| crystal | space group | system | measured | functional | remark | result |
|---|---|---|---|---|---|---|
| B2 Co1 Mo2 | #71 | - | - | HSE06 | - | calculated band gap Eg 0.00 eV |
| B1 Ru3 Ta1 | #221 | - | - | GGA-PBEsol | - | lowest ω_opt(Γ) (< 0 if imaginary) 89.33 cm⁻¹; λe-ph 0.203; electron mean free path at room temperature 13.75 nm |
| K2 S1 Sb1 Sc1 Te3 | #6 | +2.4% axial strain in the [001] direction | - | HSE06 | - | calculated band gap Eg 1.92 eV |
| Ni4 Pd1 Pt3 | #139 | - | - | PBEsol+SOC | - | magnetic moment 0.45 μB/atom |
| ordered InP0.5As0.5 | #160 | +1% isotropic strain within the (0001) plane | - | r²SCAN | - | out-of-plane strain ε⊥ for the (0001) orientation -0.574 % |
| Ag1 Pt1 W1 | #129 | - | - | EAM (force field) | - | volume 16.4 Å^3/atom |
| L21 Fe2GaV | - | -1.5% isotropic strain within the (001) plane | - | GGA-PBEsol | without LO-TO splitting | highest optical phonon frequency at Γ 321 cm⁻¹ |
| Hf2 N6 Ti3 Zr1 | #12 | - | - | GGA-PBEsol | without LO-TO splitting | highest optical phonon frequency at Γ 561 cm⁻¹ |
| NiAs-type PtSn | #194 | +1.6% isotropic strain within the (11-20) plane | unstrained PtSn (P63/mmc): volume = 19.81 Å³/atom (diffraction) | r²SCAN | - | volume 20.5 Å^3/atom |
| SrAl2SnO6 | R-3 | - | - | HSE06 | - | calculated band gap Eg 5.58 eV |
| C1 Hf1 In1 Sc2 | #123 | - | - | LDA | - | heat of formation -0.70 eV/atom |
| Al2 Ga1 In5 O12 | #1 | (100) in-plane biaxial strain of +3%, no out-of-plane cell relaxation | - | r²SCAN | - | calculated smallest direct gap 2.244 eV |